At the PET-OMat-S (machine-learned potential) level, Ti3Co2Cu (P4/mmm) shows a lowest optical-branch frequency at the BZ center (negative for an imaginary mode) of 84.31 cm^-1.

At the PET-OMat-S (machine-learned potential) level, AgSbS (Pmn21) shows a lowest optical-branch frequency at the BZ center (negative for an imaginary mode) of 32.09 cm^-1.

At the MACE-MPA-0 (machine-learned potential) level, ordered Al2Si0.5Ge1.5O7 (R-3m) shows a lowest optical-branch frequency at the BZ center (negative for an imaginary mode) of -248.6 cm^-1.

At the PET-OMat-S+D3(BJ) (machine-learned potential) level, ordered Rb0.5K2.5P (P3m1) shows a lowest optical-branch frequency at the BZ center (negative for an imaginary mode) of 52.68 cm^-1.

At the DFT (PBEsol) level, SnMnLa2 (R3m) (remark: not the ground state) shows a lowest optical-branch frequency at the BZ center (negative for an imaginary mode) of 81.56 cm^-1.

According to DFT (r2SCAN), CaSbO2Cl (P2_1/m) (ε_biax = -1% in the (001) plane) has a lowest optical-branch frequency at the BZ center (negative for an imaginary mode) of 89.14 cm^-1, a ⟨ε∞⟩ of 3.679 and a n_avg (long-wavelength limit, mean over directions) of 1.918.

When unstrained AlYO3 (orthorhombic distorted perovskite (Pbnm), Pnma) is measured, the electronic permittivity is 3.677 (single crystal, along a, 300 K, spectroscopic ellipsometry). When unstrained AlYO3 (orthorhombic, Pnma) is measured, the refractive index is 1.938 (single crystal, at 589 nm, birefringent). According to DFT (r2SCAN), AlYO3 (Imma) (under uniaxial strain of -3% in the [100] direction) has a lowest optical-branch frequency at the BZ center (negative for an imaginary mode) of 87.62 cm^-1, a ⟨ε∞⟩ of 3.938 and a n_avg (long-wavelength limit, mean over directions) of 1.984.

According to DFT (r2SCAN), IrPTe (Pmn21) has a lowest optical-branch frequency at the BZ center (negative for an imaginary mode) of 104.4 cm^-1, a lattice thermal conductivity (κxx + κyy + κzz)/3 at 300 K of 42.45 W m⁻¹ K⁻¹ and an average lattice thermal conductivity of the isotopically pure crystal at 300 K of 45.43 W m⁻¹ K⁻¹.